At the HSE06 level, C4 Cr4 Mo2 Nb1 Zr1 (I4mm) (at 7.5 GPa) shows a calculated band-gap energy of 0.00 eV.
At the PBEsol level, Ag2 Br2 Cl2 Mg1 (Cmmm) shows a calculated band-gap energy of 0.96 eV.
At the PBEsol level, Co2 Si3 Ti3 (Cmcm) (-2.4% uniaxial strain along [010]) shows a V/N of 13.1 Å³ per atom.
At the PBEsol level, CoNi (Pmma) (at 10 GPa) shows an a-axis length of 3.925 Å, a lattice parameter b of 2.404 Å, a lattice constant c of 4.231 Å, a mass density of 9.782 g/cc, a mean nearest-neighbor separation of 2.392 Å and a shortest bond length from Co to its first coordination sphere of 2.389 Å.
According to PET-OMat-S (machine-learned potential), Sn2Ge3Te5 (R-3m) (remark: without LO-TO splitting) has a highest optical phonon frequency at Γ of 156 cm⁻¹.
At the PET-OMat-S (machine-learned potential) level, In1 N2 Yb3 (P6_3/mmc) (remark: doubtful: it relaxed to a cell whose proportions differ from the given one's by over 8%) shows a bulk modulus B of 104 GPa.
According to AK13, As1 I1 Se1 (C2/m) has a one-third of the trace of the high-frequency dielectric tensor of 9.993 and a zero-frequency electronic refractive index (directional average) of 3.161.
At the r2SCAN level, Pd4Ag5 (C2/m) shows an a-axis length of 8.919 Å, a lattice parameter b of 4.038 Å, a lattice constant c of 8.488 Å, a mass density of 11.00 g/cc, a mean nearest-neighbor separation of 2.816 Å and a β (conventional cell) of 107.7 degrees.
According to vdW-DF-cx, Ag4 Mo1 (I4/mmm) (on the lattice of MoPt4) (remark: doubtful) has an average DOS within approximately ±0.2 eV of the Fermi level of 0.408 states/eV per atom.
At the SCAN level, YBi (Pm-3m) shows an average DOS within approximately ±0.2 eV of the Fermi level of 0.969 states/eV per atom.
At the PBEsol level, Co1 Hf1 Pt1 Zr1 (F-43m) shows an elastic stiffness c44 of 42.24 GPa, a maximum local spin moment of 0.139 μB, a Poisson's ratio νH in the Hill approximation of 0.424, a polycrystalline longitudinal sound velocity of 4.002 km s⁻¹, a transverse elastic wave velocity in the polycrystal of 1.456 km s⁻¹ and an elastic Debye temperature θD of 192.2 K.
At the BEEF-vdW level, Ba1 Ca3 S4 (Cmmm) (on the lattice of SrCa3S4) shows a calculated band-gap energy of 2.30 eV.
According to GLLB-SC, Br1 F3 Pd1 Tl2 (Amm2) (+6.75% shear strain between [001] and [100]) has a direction-averaged hole mass mh (harmonic mean) of 1.319 m0.
At the r2SCAN+rVV10 level, Ca2Li2STeF2 (P4mm) shows an electron effective mass of 0.45 m0.
At the SevenNet-l3i5 (machine-learned potential) level, KUF6 (R-3) shows a lowest optical phonon frequency at Γ (imaginary shown as negative) of 59.41 cm⁻¹.
According to PET-OMAD-S+D3(BJ) (machine-learned potential), C12H12CrO6 (R3) (at 1 GPa) (remark: without LO-TO splitting) has a highest optical phonon frequency at Γ of 3109 cm⁻¹.
According to r2SCAN, Al3 Pt2 (P-3m1) (-2% uniaxial strain along [11-20]) has an a-axis length of 4.213 Å, a lattice constant c of 5.210 Å, a mass density of 9.906 g/cc, a mean nearest-neighbor separation of 2.508 Å, a shortest bond length from Pt to its first coordination sphere of 2.497 Å and a distance from Pt to its farthest first-shell neighbor of 3.009 Å. In experiments on unstrained Al3 Pt2 (Ni2Al3 type, P-3m1), a = 4.207, c = 5.173 Å (powder XRD with LaB6 standard). In experiments on unstrained Al3 Pt2 (phase not stated), the density is 9.862 g/cm³ (phase stable below 1794 K, X-ray).
According to r2SCAN, Ba2Au6In (Fm-3m) has an enthalpy of formation of -0.62 eV/atom.
According to r2SCAN, RbNaPo (P4/nmm) has a photon energy at which the absorption coefficient reaches 10 μm⁻¹ of 3.017 eV, a R(589 nm) of 17.84 %, a n at 589 nm of 2.448, a k (589 nm) of 0.173, a n at 193 nm of 1.161 and a k (193 nm) of 1.554.
According to r2SCAN, In5 Ni2 Zr1 (I4/mmm) (+1% biaxial strain in the (001) plane) has a perpendicular strain ε⊥ along the (001) normal of -0.931 %.
At the HSE06 level, Fe2 K6 O5 (Cm) (+1.6% uniaxial strain along [001]) (remark: doubtful: the cell may not be fully relaxed) shows an a-axis length of 6.847 Å, a lattice parameter b of 11.45 Å, a mean nearest-neighbor separation of 2.234 Å, a shortest bond length from O to its first coordination sphere of 1.849 Å, a distance from O to its farthest first-shell neighbor of 1.890 Å and a mean transverse normal strain of -0.540 %.
According to PBEsol+DMFT, Co1 Fe1 In1 (P3m1) has a largest lasting magnetic moment of any d shell in the paramagnetic regime of 2.524 μB and a largest instantaneous d-electron local moment of 2.736 μB.
According to PBEsol, MoIr3Pt2 (C2/m) (on the lattice of MoIr3Co2) has an average DOS within approximately ±0.2 eV of the Fermi level of 0.744 states/eV per atom.
According to MACE-MPA-0 (machine-learned potential), Au1 Ir3 Y4 (P4/mmm) (+3% uniaxial strain along [100], other dimensions held) has a strain energy Es of 8.703 meV per atom and a σ_uniaxial (tensile > 0) of 4.449 GPa.